Computed values

Hf3Al3C5 in P63/mmc (-1% biaxial strain in the (0001) plane) was studied in DFT-PBEsol, where its strain normal to the (0001) plane equals 0.513 %. TiSSe in P3m1 was studied in DFT (LDA), where its formation energy equals -1.33 eV per atom. As measured, CdO (Fm-3m) has a volume of 12.94 Å³/atom (diffraction). Within AM05, monteponite (CdO) is found to have a volume of 13.1 Å³ per atom. NbScSr$_2$O$_6$ in P4/mmm was studied in PET-OMAD-S (machine-learned potential), where its lowest optical phonon at the zone centre (negative if imaginary) equals -101.3 cm⁻¹. PtIrNa$_8$O$_8$ in P4/m (uniaxially strained by +3.6% along [110]) was studied in PET-OMAD-S (machine-learned potential), where its energy relative to the unstrained cell equals 3.686 meV/atom and its uniaxial stress, positive in tension equals 2.105 GPa. Within DFT-PBE, RuNi in P4/mmm is found to have a lowest optical phonon at the zone centre (negative if imaginary) of 183.3 cm⁻¹. In the lab, unstrained Mg0.5Zn0.5 (phase not stated) shows a band gap of 0 eV (metallic, no gap). ordered Mg$_{0.5}$Zn$_{0.5}$ in P$\bar{6}$m2 (+1.5% isotropic strain within the (0001) plane) was studied in DFT-PBEsol, where its calculated band gap equals 0.00 eV. Within PET-OMAD-S (machine-learned potential), Al$_5$Ag$_3$ in P4/mmm (+3% isotropic strain within the (001) plane) is found to have an energy relative to the unstrained cell of 13.73 meV/atom and a mean in-plane stress, positive in tension of 4.091 GPa.